Calculated properties

1. perovskite cadmium metatitanate (No. 62): DFT-r2SCAN V/N 11.0 Å^3/atom [measured: CdTiO3 (Pna21): volume 11.03 Å³/atom (diffraction)]
2. Mg$_2$Na$_3$SbSe$_6$ (No. 12): r²SCAN shifted to the HSE06 gap computed optical absorption onset relative to E$_g$ 0.22 eV, lowest photon energy with direct absorption coefficient α$_{dir}$ ≥ 10 μm⁻¹ 1.67 eV, α$_{dir}$(589 nm) 8.7 per μm, ideal PCE at 0.5 μm absorber thickness (direct transitions only) 26.3 %
3. MnNi$_5$Rh$_2$ (No. 55): DFT-r2SCAN principal EFG component V$_{zz}$ at the Mn site 1.01 ×10²¹ V/m², η$_Q$(Mn) 0.56, unsigned quadrupole coupling constant (QCC) of Mn 8.08 MHz, Mn NQR frequency ν$_{NQR}$ (highest line) 2.30 MHz, principal EFG component V$_{zz}$ at the Rh site -1.46 ×10²¹ V/m², η$_Q$(Rh) 0.41
4. CuPd$_4$Sc$_5$ (No. 123): DFT-r2SCAN distance between the nearest scandium and copper atoms 2.82 angstrom, distance between the nearest scandium and palladium atoms 2.84 angstrom